{"formula": "ordered GaTe0.25Se0.75", "sg": "P3m1", "case": "under biaxial strain of -3% in the (0001) plane, other dimensions fixed", "xc": "PET-MAD-S 1.6+D3(BJ) (machine-learned potential)", "energy relative to the unstrained cell [meV/atom]": 17.92, "mean in-plane stress, positive in tension [GPa]": -3.969}
{"formula": "rhombohedral germanium monotelluride", "xc": "DFT (LDA)", "bulk modulus [GPa]": 45, "lab value": "bulk modulus 36.7 GPa (resonant ultrasound spectroscopy at room temperature)"}
{"formula": "ordered In0.6Al0.4Sb", "sg": "I-4m2", "xc": "DFT-PBEsol", "theoretical band gap [eV]": 0.3}
{"formula": "HgCd3S2Se2", "sg": "P3m1", "xc": "MACE-MPA-0 (machine-learned potential)", "shear modulus (Hill average) [GPa]": 14.16, "Young's modulus (Hill average) [GPa]": 38.31, "elastic constant C11 [GPa]": 63.61, "elastic constant C12 [GPa]": 37.12, "elastic constant C13 [GPa]": 28.84, "elastic constant C33 [GPa]": 74.19}
{"formula": "ordered Na0.5Li0.5Te", "sg": "P3m1", "xc": "SevenNet-l3i5 (machine-learned potential)", "remark": "without LO-TO splitting", "highest zone-center phonon [cm⁻¹]": 223}
{"formula": "SnBiSbTe4", "case": "free-standing 2D crystal, +3% in-plane biaxial strain", "xc": "DFT-PBE", "hole mass (harmonic mean over directions) [m_e]": 0.471, "energy relative to the unstrained cell [meV/atom]": 12.13, "mean in-plane stress, positive in tension [N/m]": 2.549}
{"formula": "rhombohedral perovskite BiAlO3", "case": "under biaxial strain of -2% in the (0001) plane", "xc": "DFT-PBE", "volume [Å³ per atom]": 11}
{"formula": "Ga4N", "sg": "Pm-3m", "case": "fixed Ni4N cell", "xc": "DFT-PBE", "lowest optical phonon at the zone centre (negative if imaginary) [cm⁻¹]": -107.4}
{"formula": "Ti3NiSi4", "sg": "Pm", "xc": "DFT-PBE", "density of states within about 0.2 eV of the Fermi level [states/eV per atom]": 0.559}
{"formula": "ordered Sc0.5In0.5N", "sg": "P4/mmm", "xc": "hybrid DFT (HSE06)", "theoretical band gap [eV]": 1.4}
{"formula": "AuVO2", "sg": "R-3m", "case": "no spin", "xc": "DFT (LDA)", "theoretical band gap [eV]": 0.0}
{"formula": "CoAlCu2", "sg": "P4mm", "xc": "SCAN", "remark": "doubtful: it includes the strain energy of another functional's geometry", "formation energy [eV per atom]": -0.2}
{"formula": "InScZnO4", "sg": "R3m", "xc": "HSEsol", "theoretical band gap [eV]": 3.4}
{"formula": "KAlRu2O6", "sg": "Imm2", "case": "under biaxial strain of +0.5% in the (001) plane", "xc": "MACE-MPA-0 (machine-learned potential)", "energy relative to the unstrained cell [meV/atom]": 0.428, "mean in-plane stress, positive in tension [GPa]": 1.236}
{"formula": "chalcopyrite ZnSiAs2", "sg": "I-42d", "xc": "DFT-PBEsol", "volume [Å³ per atom]": 21}
{"formula": "Tl2Ga2SeTe3", "sg": "Fmm2", "case": "-1.5% [100] uniaxial strain", "xc": "DFT (LDA)", "remark": "doubtful: the gap is so narrow that the bands may be crossed or inverted", "theoretical smallest direct gap [eV]": 0.063}
{"formula": "trigonal tellurium", "sg": "P3_121", "case": "under an applied pressure of 2 GPa", "xc": "PBE+D3(BJ)", "lattice constant a [Å]": 4.205, "lattice constant c [Å]": 5.973, "density [g/cm³]": 6.951, "mean distance to the nearest neighbour [Å]": 2.922, "shortest distance from Te to its first shell of neighbours [Å]": 2.922, "longest distance from Te to its first shell of neighbours [Å]": 2.922, "lab value": "Te (hexagonal, P3121) at ambient pressure: a = 4.457, c = 5.927 Å; Te (metallic, P3121) at ambient pressure: density 6.25 g/cm³ (293 K)"}
{"formula": "CuZn2GaS4", "sg": "I-42m", "case": "-1% uniaxial strain along [001]", "xc": "DFT (r2SCAN)", "theoretical band gap [eV]": 1.8}
{"formula": "YNi2B", "sg": "P6222", "xc": "DFT-PBE", "lattice constant a [Å]": 5.091, "lattice constant c [Å]": 7.240}
{"formula": "Mn2CoPd", "sg": "P4/mmm", "xc": "DFT (LDA)", "remark": "doubtful", "spin polarisation near the Fermi level [%]": 37.26}
{"formula": "Ba2VRuO6", "sg": "P4/mmm", "xc": "DFT (LDA)", "theoretical band gap [eV]": 0.0}
{"formula": "ordered TiSi0.5Ge1.5", "sg": "C222_1", "xc": "DFT (r2SCAN)", "formation energy [eV per atom]": -0.4}
{"formula": "MnFeBr6", "sg": "R3", "case": "+3.6% biaxial strain in the (0001) plane, other dimensions held", "xc": "rev-vdW-DF2", "largest spin moment on one atom [μB]": 3.599, "energy relative to the unstrained cell [meV/atom]": 10.65, "mean in-plane stress, positive in tension [GPa]": 1.758}
{"formula": "Mn5CdTe", "sg": "P4/mmm", "xc": "DFT (LDA)", "magnetic moment [μB per atom]": 0.0}